First-principles data

Q: What does HSE06 give for Zr3SSeTe4 (P3m1, trigonal) (+2% biaxial strain in the (0001) plane, other dimensions held)?
A: The density of states within about 0.2 eV of the Fermi level is 0.071 states/eV per atom.

Q: What does HSE06 give for ZrFe5O3 (P31m, trigonal)?
A: The volume is 12 Å³/atom.

Q: What does PBEsol give for Cu3PSe4 (P-43m)?
A: The formation energy is -0.1 eV/atom.

Task: estimate the r2SCAN+rVV10 result for Ca2TeBr2 (C2/m, monoclinic).
Answer: highest zone-centre vibration of the computed cell 235.2 cm⁻¹

Q: What does PBEsol give for CuSnBi (P63mc) (at 4 GPa) (remark: without LO-TO splitting)?
A: The highest zone-center phonon is 188 cm-1.

Q: What does vdW-DF-cx give for ZrRhPt (P6_3/mmc, hexagonal)?
A: The volume is 16 Å³/atom.

Task: estimate the PBEsol result for HgZn4SSe4 (I-4m2).
Answer: volume 23 Å³/atom

Q: What does LC-ωPBE give for ZrMo2O8 (C2/c) (-1.5% uniaxial strain along [001])?
A: The calculated smallest direct gap is 9.970 eV.

Q: What does WC give for ordered Mg0.5Zn0.5Ag (Fm-3m, cubic)?
A: The density of states within about 0.2 eV of the Fermi level is 0.257 states/eV per atom and the mean Fermi velocity is 13.46 10⁵ m/s.

Task: estimate the HSE06 result for infinite-layer LaNiO2 (-2.4% biaxial strain in the (001) plane, other dimensions held).
Answer: calculated band gap 0.0 eV

Q: What does PET-OMat-S (machine-learned potential) give for Al3P2As (C222, orthorhombic) (at 1.5 GPa)?
A: The mean lattice thermal conductivity at 300 K is 37.68 W/(m K) and the mean lattice thermal conductivity at 300 K with a single isotope of each element is 37.68 W/(m K).

Q: What does LDA give for Sr2NiCuSb2 (P-6m2, hexagonal) (+2.4% biaxial strain in the (0001) plane)?
A: The calculated band gap is 0.0 eV.

Task: estimate the HSE06 result for CaLaN4 (C2, monoclinic) (on the lattice of SrLaN4).
Answer: density of states within about 0.2 eV of the Fermi level 0.376 states/eV per atom

When unstrained ZrSe3 (monoclinic quasi-1D ZrSe3, P21/m) is measured, the highest zone-centre phonon is 302 cm⁻¹ (300 K, Raman scattering).
Q: What does GFN1-xTB (tight binding) give for zirconium triselenide (P2_1/m, monoclinic) (-1% uniaxial strain along [010]) (remark: without LO-TO splitting)?
A: The highest zone-center phonon is 249 cm-1.

Q: What does r2SCAN give for Sr5MgS6 (C2/m, monoclinic) (+1.2% uniaxial strain along [010])?
A: The energy relative to the unstrained cell is 0.924 meV/atom and the uniaxial stress, positive in tension is 0.943 GPa.

Q: What does PBEsol give for InBiO2 (P6_3/mmc, hexagonal) (-1.2% biaxial strain in the (11-20) plane)?
A: The density of states within about 0.2 eV of the Fermi level is 0.145 states/eV per atom, the energy relative to the unstrained cell is 3.016 meV/atom and the mean in-plane stress, positive in tension is -2.426 GPa.

Task: estimate the r2SCANh result for InAlPAs (Pmm2, orthorhombic) (-1.2% biaxial strain in the (010) plane).
Answer: calculated band gap 1.9 eV

Task: estimate the PBEsol result for Cd2Zn3Te5 (R3m).
Answer: elastic constant C13 28.73 GPa, elastic constant C33 86.34 GPa, elastic constant C44 15.59 GPa, Poisson's ratio (Hill average) 0.320, longitudinal speed of sound in a polycrystal 3.484 km/s and transverse speed of sound in a polycrystal 1.792 km/s

Q: What does LDA give for Ti2GaO (R3m, rhombohedral)?
A: The volume is 12 Å³/atom.

As measured, unstrained Mn3Ge (Pm-3m) has an ordered moment of 0.87 μB (powder, for Mn, saturation magnetisation per Mn).
Task: estimate the PBEsol result for Cu3Au-type Mn3Ge (+1% biaxial strain in the (001) plane).
Answer: density of states within about 0.2 eV of the Fermi level 1.124 states/eV per atom, mean Fermi velocity 1.885 10⁵ m/s, spin polarisation near the Fermi level 60.92 %, largest spin moment on one atom 1.700 μB, energy relative to the unstrained cell 0.751 meV/atom and mean in-plane stress, positive in tension 1.011 GPa

Q: What does r2SCAN give for RbSrCaO6I (R3, rhombohedral)?
A: The lattice constant a is 6.221 Å, the lattice constant c is 14.47 Å, the density is 4.480 g/cm³, the mean distance to the nearest neighbour is 2.075 Å, the shortest distance from I to its first shell of neighbours is 1.882 Å and the longest distance from I to its first shell of neighbours is 1.892 Å.

Q: What does PBEsol give for Pb2Mg2S3Se (Pmm2, orthorhombic)?
A: The electron effective mass is 0.46 m_e.

Task: estimate the r2SCAN result for SnSi5C2 (Amm2).
Answer: lowest optical phonon at the zone centre (negative if imaginary) 93.24 cm⁻¹

Task: estimate the r2SCAN+rVV10 result for YAu2Si2 (I4/mmm, tetragonal).
Answer: formation energy -0.6 eV/atom

Task: estimate the PET-OMat-S (machine-learned potential) result for MoCoRh5Pb (Pmmm, orthorhombic).
Answer: shear modulus (Hill average) 98.27 GPa, Young's modulus (Hill average) 251.4 GPa, Poisson's ratio (Hill average) 0.279, longitudinal speed of sound in a polycrystal 5.118 km/s, transverse speed of sound in a polycrystal 2.833 km/s and elastic Debye temperature 382.2 K

In experiments on ZnTe (F-43m), the volume is 28.22 Å³/atom (diffraction).
Task: estimate the PBEsol result for zinc telluride (P6_3mc, hexagonal).
Answer: volume 28 Å³/atom

Task: estimate the HSE06 result for ordered Zr3In0.5Al0.5 (Pm-3, cubic).
Answer: formation energy -0.2 eV/atom

Task: estimate the r2SCAN result for ordered AgSi0.5Sn0.5 (P4/mmm, tetragonal).
Answer: resistivity times mean free path, ρλ (along c) 11.81 10⁻¹⁶ Ω m²

Q: What does PBEsol give for ZrRuRhGa (F-43m, cubic) (+2.25% shear strain between [110] and [001])?
A: The calculated band gap is 0.0 eV.

Task: estimate the BEEF-vdW result for Au3In (P4/mmm).
Answer: density of states within about 0.2 eV of the Fermi level 0.376 states/eV per atom and mean Fermi velocity 10.17 10⁵ m/s

Q: What does PET-OMat-S (machine-learned potential) give for ordered Mg0.25Zn0.75O (R-3m, rhombohedral) (at 2 GPa)?
A: The volume is 10 Å³/atom.

Task: estimate the HSE06 result for BaTiP2 (R-3m, rhombohedral) (on the lattice of BaZrP2).
Answer: calculated band gap 0.0 eV